Computed values

Within LAK, ZrSiO4 (I41/amd) is found to have a volume of 11.1 Å³/atom. Experiment gives ZrSiO4 (I41/amd) a volume of 10.86 Å³/atom (diffraction).
Within r2SCAN+D4, gray antimony (Sb) is found to have an isotropic shear modulus of 27.9 GPa, an isotropic Young's modulus of 67.5 GPa, an isotropic Poisson's ratio of 0.207, an elastic constant C11 of 102 GPa, an elastic constant C12 of 25.4 GPa and an elastic constant C13 of 21.9 GPa. As measured, it has a shear modulus of 20.7 GPa (A7), a Young's modulus of 80 GPa (293 K), a Poisson's ratio of 0.251, a C11 of 101 GPa (α-As type), a C12 of 31.4 GPa (trigonal, single crystal, 298 K) and a C13 of 29.2 GPa (single crystal, 295 K).
fluorite-type SrF2 (geometry optimized with r2SCAN) was studied in G0W0@r2SCAN, where its calculated least direct gap equals 11.10 eV.
Within PBE, spinel LiTi2O4 (Fd-3m) is found to have a volume of 10.8 Å³/atom. Experimentally, it has a volume of 10.55 Å³/atom (diffraction).
Within PBEsol, LaB6 (Pm-3m) is found to have a formation energy of -0.56 eV/atom. When LaB6 (Pm-3m) is measured, the formation enthalpy is -400.4 kJ/mol (298 K, solution calorimetry in Pt).
rhombohedral YFe3 (R-3m) was studied in r2SCANh, where its formation energy equals 0.05 eV/atom.
KCN (Pmmn) was studied in B3LYP, where its isotropic shear modulus equals 5.36 GPa, its isotropic Young's modulus equals 14.4 GPa and its isotropic Poisson's ratio equals 0.343.
orthorhombic SbSeI (Pnma) was studied in r2SCAN, where its calculated band gap equals 1.69 eV. When it is measured, the band gap is 1.7 eV (single crystal, indirect).
Within DD-RSH-CAM, orthorhombic BeAl2O4 (Pnma) (geometry optimized with r2SCAN) is found to have a calculated least direct gap of 10.41 eV. Experimentally, it has a band gap of 9.0 eV (chrysoberyl, single crystal).
Within BLYP, orthorhombic Cs2CdSn3Se8 (P2_12_12_1) (remark: it relaxed far from the starting structure) is found to have a formation energy of -0.69 eV/atom.
Within r2SCAN+D4, Ti2Ag (I4/mmm) is found to have a volume of 16.9 Å³/atom.
cubic ZnSe (geometry optimized with r2SCAN) was studied in HSE06, where its calculated band gap equals 2.42 eV. In the lab, it shows a band gap of 2.7 eV (zincblende, 298 K).
Within vdW-DF-cx, claudetite I (As2O3) is found to have a volume of 15.4 Å³/atom. When it is measured, the volume is 15.41 Å³/atom (diffraction).
Within PBEsol, at 300 K with vibrations, on the crystal relaxed again in that, hexagonal ReB2 is found to have a volume of 9.1 Å³/atom. In the lab, it shows a volume of 9.08 Å³/atom (diffraction).
NbMn2 Laves phase was studied in SCAN, where its formation energy equals -0.05 eV/atom. When it is measured, the formation enthalpy is -45.04 kJ/mol (C14 Laves, MgZn2-type, 298 K, drop isoperibolic calorimetry in Ni bath).
Within LDA, B2 MgAg (Pm-3m) is found to have an elastic constant C33 of 101 GPa, an elastic constant C44 of 60.6 GPa and an elastic constant C66 of 60.6 GPa. Experiment gives it a C44 of 48 GPa (B2, single crystal, 298 K).